| Compound | Symmetry | Case | experiment | Theory | Remark | Computed band gap [eV] |
|---|---|---|---|---|---|---|
| SnPt2Co | P4/mmm | - | - | r²SCAN | not the ground state | 0.0 |
| Nb4Ru2Mo3 | P-3m1 | - | - | HSE06 | - | 0.0 |
| Cu3Sr2Ge | R-3m | using the Sr2Pd3Ge cell parameters | - | PBEsol | - | 0.0 |
| rocksalt yttrium nitride | Fm-3m | -1.5% strain applied along the [001] axis | unstrained YN (Fm-3m): band gap = 1.5 eV | QSGW | - | 1.3 |
| PbCdC4N4S4 | C2 | - | - | HSE06 | - | 3.6 |
| InHgCuTe3 | Cm | - | - | B3PW91 | - | 0.7 |
| Nb2Mg3O8 | C2/m | -4.5% strain applied along the [001] axis | - | HISS | - | 6.9 |
| Pd3Na2O4 | Immm | - | - | DD-RSH-CAM | - | 2.8 |
| Al2NP | Pmn21 | - | - | evGW0@r2SCAN | - | 1.6 |
| ScFrSe2 | R-3m | - | - | r2SCAN+D3(BJ)-ATM | - | 1.7 |
| Ga2In2N3Sb | R3m | - | - | r2SCAN+SOC | - | 0.0 |
| BaRhNiGa2 | I-4m2 | - | - | rVV10 | - | 0.0 |
| Cu2AgFrSe2 | C2/m | - | - | TASK | - | 2.4 |
| AlZnAsSe | R3m | biaxially strained by -1.5% in the (0001) plane | - | GW (G0W0@r2SCAN) | - | 2.7 |
| BeCN2 | I-42d | pressure: 12 GPa | - | r2SCAN0 | - | 6.6 |
| BaSrCuSb2 | Cmc21 | - | - | PBEsol | - | 0.0 |
| Hg2Mg4TeS5 | P1 | - | - | HSE06 | - | 2.3 |
| ordered Mg0.5Zn0.5O | P3m1 | - | Mg0.5Zn0.5O (alloy, P63mc): band gap = 4.5 eV (film) | PBEsol | - | 1.7 |
| Mg2Ti3 | R-3m | - | - | HSE06 | - | 0.0 |
| ZnPd5As | P4/mmm | - | - | HSE06 | - | 0.0 |
| ordered Mg0.5Cd0.5S0.5Se0.5 | P3m1 | pressure: 6 GPa | - | GW (G0W0@PBE) | - | 3.2 |
| MgSr5Se4S2 | C2/m | - | - | HISS | - | 3.7 |
| AuPtRhLu | Pmmm | using the ScRhPtAu cell parameters | - | SCAN+rVV10 | - | 0.0 |
| Cd3SeC3 | P-6m2 | on the lattice of Ca3SeC3 | - | optB88-vdW | - | 0.0 |